With DFT-PBE, we obtain for Zn$_2$Al$_2$O$_5$ [P6$_3$/mmc] a hole mass (harmonic mean over directions) of 1.140 m_e.

With DFT-PBEsol, we obtain for ordered Mg$_{0.4}$Cd$_{0.6}$O [I$\bar{4}$m2] a volume of 14 Å³/atom.

With PBE+D3(BJ), we obtain for AlB7N6P2 [Cm] a lattice constant a of 26.75 Å, a lattice constant b of 2.724 Å, a lattice constant c of 4.781 Å, a density of 2.382 g/cm³, a mean distance to the nearest neighbour of 1.534 Å and a β of the conventional cell of 95.62 °.

With SevenNet-0 (machine-learned potential), we obtain for Mg$_2$TiSnO$_6$ [R3] a volume of 11 Å³/atom.

With DFT-PBE, we obtain for Co$_2$Ag$_2$AlAs [P3m1] (+3% uniaxial strain parallel to [0001]) (remark: doubtful) a magnetic moment of 0.0 μB/atom.

With DFT-PBE, we obtain for Ta$_5$WC$_6$ [Cmmm] a density of states within about 0.4 eV of the Fermi level of 0.349 states/eV per atom.

With PBE+D3(BJ), we obtain for ordered W$_{0.5}$Mo$_{0.5}$Te$_2$ [P2$_1$/m] a lattice constant a of 6.302 Å, a lattice constant b of 3.482 Å, a lattice constant c of 13.40 Å, a density of 8.947 g/cm³, a mean distance to the nearest neighbour of 2.738 Å and a β of the conventional cell of 93.93 °.

Calculations on Lu$_2$Pd$_2$Sn [P4/mbm] (using the Lu$_2$Pd$_2$Pb cell parameters) with DFT (r2SCAN) yield a density of states within about 0.2 eV of the Fermi level of 0.464 states/eV per atom.

Calculations on TaNb3P4 [P1] (P1 order with 50% unlike pairs) with MACE-MPA-0 (machine-learned potential) yield a bulk modulus of 207 GPa.

With PET-OMAD-S (machine-learned potential), we obtain for W2Se3S [Pm] (remark: doubtful: it includes the strain energy of another functional's geometry) an energy relative to the Cm order of 1.606 meV/atom.

With PBEsol+D3, we obtain for a two-dimensional (2D) nanosheet of Bi$_2$Te$_3$ an electron effective mass of 0.10 m_e.

Calculations on LaGa$_2$ [P6/mmm] with MACE-MPA-0 (machine-learned potential) yield a bulk modulus of 63 GPa.

In the lab, SiO2 (amorphous) shows an electron mass of 0.5 m_e (film, tunnelling effective mass, thermally grown thin oxide, Fowler-Nordheim tunnelling). With DFT-PBEsol, we obtain for β-quartz SiO$_2$ (-0.75% uniaxial strain parallel to [1$\bar{1}$00]) an electron effective mass of 0.52 m_e.

As measured, unstrained C (cubic, Fd-3m) has a static permittivity of 5.7. With DFT-PBEsol, we obtain for C [Fd$\bar{3}$m] ((001) plane strained biaxially by +3%) a static dielectric constant of 6.

Calculations on AgCu [P3m1] with MACE-MPA-0 (machine-learned potential) yield a formation energy of 0.1 eV/atom.

With DFT (LDA), we obtain for alpha-GeTe [R3m] (at 1.5 GPa) a computed smallest direct gap of 0.401 eV.

With PBE+D3(BJ), we obtain for ordered CdSe$_{0.5}$Te$_{0.5}$ [P$\bar{4}$m2] a volume of 31 Å³/atom.

With DFT-PBEsol, we obtain for Pb2SSe [Pmmn] (remark: doubtful) a hole mass (harmonic mean over directions) of 0.113 m_e.

Calculations on BaHF [F-43m] (on the lattice of SrHF) with LAK yield a computed band gap of 3.7 eV.

Experimentally, unstrained ZrN (Fm-3m) has a volume of 11.99 Å³/atom (diffraction). With MACE-MPA-0 (machine-learned potential), we obtain for rocksalt ZrN ((001) plane strained biaxially by -3%) a volume of 12 Å³/atom.

In experiments on unstrained BiFeO3 (rhombohedral distorted perovskite, R3c), a = 5.582, c = 13.869 Å (300 K, hexagonal setting, X-ray powder diffraction refinement). In experiments on unstrained BiFeO3 (perovskite, R3c), the density is 8.331 g/cm³ (from unit-cell volume). With DFT-PBEsol, we obtain for rhombohedral BiFeO$_3$ [R3c] ((0001) plane strained biaxially by +1.2%) a lattice constant a of 5.612 Å, a lattice constant c of 13.50 Å, a density of 8.468 g/cm³, a mean distance to the nearest neighbour of 2.017 Å, a shortest distance from Fe to its first shell of neighbours of 1.946 Å and a longest distance from Fe to its first shell of neighbours of 2.124 Å.

With PBEsol+U, we obtain for Li2FeP2S6 [P312] (+1% biaxial strain in the (0001) plane) a largest spin moment on one atom of 3.681 μB.

Measurements on Ga2AlN3 (alloy, P63mc) find a band gap of 4.09 eV (film, photoluminescence peak). Calculations on Ga$_2$AlN$_3$ [C2/c] (using the Sc$_2$AlN$_3$ cell parameters) with DFT (LDA) yield a computed smallest direct gap of 0.325 eV.

With DFT (LDA), we obtain for a two-dimensional (2D) nanosheet of ordered Hf$_{0.5}$Zr$_{0.5}$Se$_5$ (-0.5% in-plane biaxial strain) a work function of 5.1 eV.

With SevenNet-0 (machine-learned potential), we obtain for Si$_4$C$_3$Ge [Amm2] (+1.6% uniaxial strain parallel to [010]) an energy relative to the unstrained cell of 1.742 meV/atom and a uniaxial stress, positive in tension of 2.717 GPa.

With SevenNet-0 (machine-learned potential), we obtain for W$_3$CrFe$_8$ [P3m1] (remark: without LO-TO splitting) a highest zone-center phonon of 446 cm-1.

Calculations on W3ReSe6Te2 [Pmm2] with DFT (r2SCAN) (remark: doubtful: it includes the strain energy of another functional's geometry) yield a formation energy of -0.3 eV/atom.

Calculations on Co3Ni5Si8 [Pm] (+1% uniaxial strain along [001]) with DFT-PBE yield a lattice constant a of 5.271 Å, a lattice constant b of 3.124 Å, a lattice constant c of 11.71 Å, a density of 5.986 g/cm³, a mean distance to the nearest neighbour of 2.286 Å and a shortest distance from Co to its first shell of neighbours of 2.259 Å.

Calculations on MgSnO$_2$ [P4mm] with PBE0@PBE yield a computed band gap of 3.2 eV.

Experimentally, NbS2 (phase not stated) has a density of 4.4 g/cm³. Calculations on NbS$_2$ [P4$_2$/mnm] with DFT-PBEsol yield a density of 4.399 g/cm³, a mean distance to the nearest neighbour of 2.409 Å, a lattice constant a of 6.003 Å, a lattice constant c of 3.290 Å and a mean distance from the Nb site to its 6 nearest neighbours of 2.434 Å.

With DFT-PBEsol, we obtain for InGa2N3 [Cm] (+3% biaxial strain in the (001) plane, other dimensions held) a hole mass (harmonic mean over directions) of 0.207 m_e, an energy relative to the unstrained cell of 25.67 meV/atom and a mean in-plane stress, positive in tension of 10.29 GPa.

With PET-OMat-S (machine-learned potential), we obtain for Nb4CN3 [Pm-3m] a bulk modulus of 275 GPa.